Calculated properties

1. ordered In0.5Ga0.5N (P3m1), +1% equibiaxial strain in (10-10): GFN1-xTB (tight binding) energy relative to the unstrained cell 1.475 meV/atom, mean in-plane stress, positive in tension 1.559 GPa
2. Zr3Ge3N8 (R3): GGA-PBE (remark: doubtful) hole mass (harmonic mean over directions) 1.361 m_e
3. cubic strontium titanate, uniaxial strain ∥ [110]: +1.6%, transverse dimensions constant: r2SCAN+rVV10 calculated smallest direct gap 2.563 eV; vs measured: unstrained SrTiO3 (cubic perovskite, Pm-3m): smallest direct gap = 3.75 eV
4. ordered Ba0.5Ca0.5TiO3 (P4/mmm), +0.5% strain applied along the [110] axis: r²SCAN volume 12.2 Å³ per atom
5. ordered Mg0.5Cd0.5CoO2 (Pm): GGA-PBEsol (remark: not the ground state) volume 12.5 Å³ per atom
6. BaPbSn2O6 (Amm2): GLLB-SC calculated band gap 3.08 eV
7. Tl9Sb2AsS9 (P3m1), +2% equibiaxial strain in (11-20): RPBE (remark: doubtful) hole mass (harmonic mean over directions) 1.558 m_e
8. PbF4 (I4/mmm), at 2 GPa: r2SCAN+D3(BJ) volume 13.6 Å³ per atom; vs measured: PbF4 (I4/mmm) at ambient pressure: volume = 14.48 Å³/atom (diffraction)
9. ScAgSe2 (P212121), at the lattice parameters of LuAgSe2: GGA-PBEsol calculated band gap 0.69 eV
10. PbSi5Ge6 (Cm): r²SCAN (remark: doubtful: the gap is so narrow that the bands may be inverted) hole mass (harmonic mean over directions) 0.111 m_e
11. ordered Cd0.5Zn0.5In2O4 (F-43m): GGA-PBEsol lattice constant a 9.050 Å, density 6.856 g/cm³, mean distance to the nearest neighbour 2.122 Å
12. γ-pentaniobium trisilicide: GGA-PBE density 6.975 g/cm³, mean distance to the nearest neighbour 2.614 Å, lattice constant a 7.565 Å, lattice constant c 5.273 Å, mean distance from the Nb site to its first shell of neighbours 2.954 Å; vs measured: density = 7.05 g/cm³ (hexagonal, stabilized by carbon, nitrogen and boron), a = 7.521, c = 5.238 Å (hexagonal, stabilized by carbon, nitrogen and boron)